Simulation summary

Rb3LiMn2InF11 in P4/nmm | r2SCAN+U | formation enthalpy: -2.98 eV/atom
NiAlAsSe in P3m1, no. 156 | r2SCAN+rVV10 | formation enthalpy: -0.54 eV/atom
ZrAs2Se5 in P21/m | r2SCAN+rVV10 | formation enthalpy: -0.64 eV/atom
Dy<sub>2</sub>MoO<sub>5</sub> in P4/m, no. 83 | r2SCAN meta-GGA | formation enthalpy: -3.27 eV/atom
IrV<sub>2</sub>O<sub>7</sub> in P2<sub>1</sub>/m, no. 11 | r2SCAN+rVV10 | formation enthalpy: -1.87 eV/atom
GaRuNbO6 in P21/c, no spin | r2SCAN meta-GGA | formation enthalpy: -1.99 eV/atom
Sc2HfN in R-3m | r2SCAN meta-GGA | formation enthalpy: -1.08 eV/atom
CrRh<sub>3</sub>O<sub>6</sub> in R-3m, no. 166 | r2SCAN+U | formation enthalpy: -1.12 eV/atom
TeS2 in P21212 | r2SCAN+rVV10 | formation enthalpy: 0.05 eV/atom
Ga<sub>3</sub>S<sub>4</sub> in C2/m, no. 12 | r2SCAN+rVV10 | formation enthalpy: -0.79 eV/atom
Ba<sub>3</sub>LaCuAs<sub>4</sub> in Pmmn, no. 59, ISPIN = 1 | r2SCAN meta-GGA | formation enthalpy: -1.20 eV/atom
Co<sub>3</sub>Cu<sub>4</sub> in I4/mmm, no. 139 | r2SCAN meta-GGA | formation enthalpy: 0.05 eV/atom
K<sub>3</sub>SrF<sub>5</sub> in P4/nmm, no. 129 | r2SCAN meta-GGA | formation enthalpy: -3.33 eV/atom
Li<sub>7</sub>MgMn<sub>6</sub>S<sub>7</sub>Br<sub>7</sub> in P3, no. 143 | r2SCAN+U+rVV10 | formation enthalpy: -1.40 eV/atom
Cr<sub>6</sub>Pt in I4/mmm, no. 139 | r2SCAN meta-GGA | formation enthalpy: -0.04 eV/atom
sodium niobate (NaNbO<sub>3</sub>) in I4/m, no. 87 | r2SCAN meta-GGA | formation enthalpy: -2.60 eV/atom [measured: NaNbO3 (orthorhombic perovskite, Pbcm): formation enthalpy = -1299 kJ/mol (powder, 298 K, oxide melt solution calorimetry with thermochemical cycle)]
NiAl2O3(O2) in C2/c | r2SCAN+U | formation enthalpy: -2.40 eV/atom
Ba<sub>3</sub>NiPd<sub>5</sub> in Cm, no. 8 | r2SCAN meta-GGA | formation enthalpy: -0.51 eV/atom
VAs2O4 in P42/mbc | r2SCAN+U | formation enthalpy: -1.64 eV/atom
NiGaTe<sub>2</sub> in Pc, no. 7 | r2SCAN+rVV10 | formation enthalpy: -0.26 eV/atom
Ca2MnFeO5 in Pnma | r2SCAN+U | formation enthalpy: -2.55 eV/atom
Au<sub>2</sub>Hf<sub>2</sub>O<sub>5</sub> in C2, no. 5 | r2SCAN meta-GGA | formation enthalpy: -2.45 eV/atom
Mo3C2 in Fddd | r2SCAN meta-GGA | formation enthalpy: -0.04 eV/atom [measured: Mo3C2 (phase not stated): formation enthalpy = -0.133 eV/atom]
LaMgTiN<sub>3</sub> in Cmcm, no. 63 | r2SCAN meta-GGA | formation enthalpy: -1.19 eV/atom